Calculated properties

PET-OMat-S (machine-learned potential) run on Pb4PSbBr2 (P2/m) finished: volume = 32.7 Å³ per atom
PET-OMat-S (machine-learned potential) run on TiSiO4 (Pmmm) finished: volume = 9.4 Å³ per atom
r2SCAN+D3(BJ) run on C12H12N2Te2 (P-1), ε_[001] = +1.2%, uniaxial finished: volume = 11.3 Å³ per atom [measured: unstrained C12H12N2Te2 (P-1): volume = 11.63 Å³/atom (93 K, diffraction)]
r²SCAN run on CsKMgPb (Ama2) finished: volume = 44.9 Å³ per atom
PET-MAD-S 1.6+D3(BJ) (machine-learned potential) run on LaAlTeSe (Pm) finished: volume = 27.4 Å³ per atom
r2SCAN+rVV10 run on Nb3AlN2 (P63/mmc) finished: volume = 13.1 Å³ per atom
rev-vdW-DF2 run on Hf4TiSe5Te5 (P3m1) finished: volume = 26.7 Å³ per atom
optB88-vdW run on Sr4Te3S (Pm-3m) finished: volume = 35.0 Å³ per atom